{"compound": "SnGeSe4", "space_group": "P21/c", "method": "MACE-MPA-0 (machine-learned potential)", "formation energy [eV per atom]": -0.20}
{"compound": "wurtzite AlP (11-20)", "space_group": "P63mc, no. 186", "system": "7.7 Å film", "method": "HSE06@PBE", "calculated smallest direct gap [eV]": 2.625, "measured": "bulk AlP (phase not stated): smallest direct gap 3.62 eV (77 K)"}
{"compound": "CuAg3", "space_group": "Pm-3m, no. 221", "method": "DFT (LDA)", "density of states within about 0.4 eV of the Fermi level [states/eV per atom]": 0.283, "energy of mixing from Ag and Cu in the Fm-3m structure [meV/atom]": 73.10}
{"compound": "Ta2Si", "space_group": "I4/mcm, no. 140", "method": "DFT-PBE", "volume [Å³ per atom]": 16.3}
{"compound": "In3AlGaN2As3 (0 1 0)", "space_group": "Cm, no. 8", "system": "7.8 Å film", "method": "DFT (LDA)", "ionization potential [eV]": 5.15}
{"compound": "AuAlSn2", "space_group": "P-3m1, no. 164", "method": "DFT-PBEsol", "volume [Å³ per atom]": 22.7}
{"compound": "zinc blende BP", "method": "DFT-PBEsol", "shear modulus (Hill average) [GPa]": 163.6, "Young's modulus (Hill average) [GPa]": 371.2, "elastic constant C11 [GPa]": 346.1, "elastic constant C12 [GPa]": 80.78, "elastic constant C44 [GPa]": 188.2, "Poisson's ratio (Hill average)": 0.135, "measured": "shear modulus 157 GPa (polycrystal, derived from nanoindentation modulus and X-ray bulk modulus), Young's modulus 324 GPa, C11 315 GPa (zincblende), C12 100 GPa (293 K), C44 190 GPa (single crystal, picosecond interferometry at room temperature), Poisson's ratio 0.19"}
{"compound": "ordered In0.8Ga0.2P0.6Sb0.4 (11-20)", "space_group": "R3m, no. 160", "system": "4.3 Å film", "method": "DFT-PBEsol", "ionization potential [eV]": 5.21}
{"compound": "ordered Mg0.5Zn0.5O (11-20)", "space_group": "P3m1, no. 156", "system": "6.5 Å film", "method": "DFT-PBE", "calculated band gap [eV]": 2.27, "measured": "Mg0.5Zn0.5O (alloy): band gap 4.5 eV (film, metastable solid solution)"}
{"compound": "α-Cs3Sb2Cl9", "space_group": "P321, no. 150", "method": "DFT-HSE06", "calculated widest gap near the Fermi level [eV]": 2.869, "calculated gap between filled and empty levels [eV]": 2.869, "measured": "optical gap 2.86 eV (single crystal, 295 K, UV-vis absorption edge)"}
{"compound": "bcc W (1 1 0)", "system": "11.2 Å film", "method": "DFT-PBE", "density of states within about 0.2 eV of the Fermi level [states/eV per atom]": 0.690}
{"compound": "4H-C (0001)", "system": "4.1 Å film, hydrogen-capped", "method": "DFT-r2SCAN", "calculated band gap [eV]": 3.44, "measured": "bulk C (diamond, Fd-3m): band gap 5.47 eV (300 K)"}
{"compound": "ordered In0.2Ga0.4Al0.4Sb (11-20)", "space_group": "R3m, no. 160", "system": "6.7 Å film", "method": "DFT-r2SCAN", "ionization potential [eV]": 4.95}
{"compound": "ordered Al0.5Ga0.5P", "space_group": "P-4m2, no. 115", "system": "point defect Vac_{Ga}⁰, 32-atom cell", "method": "DFT-PBE", "mean outward shift of the defect site's first shell of neighbours [Å]": -0.052, "largest shift of a host atom [Å]": 0.053}
{"compound": "ordered Ta0.5Nb0.5N (1 0 0)", "space_group": "Imm2, no. 44", "system": "5.9 Å film", "method": "DFT-PBE", "surface energy [J/m²]": 2.90}
{"compound": "Sr4NbSnTi2O12", "space_group": "I4/mmm", "method": "DFT (LDA)", "formation energy [eV per atom]": -3.27}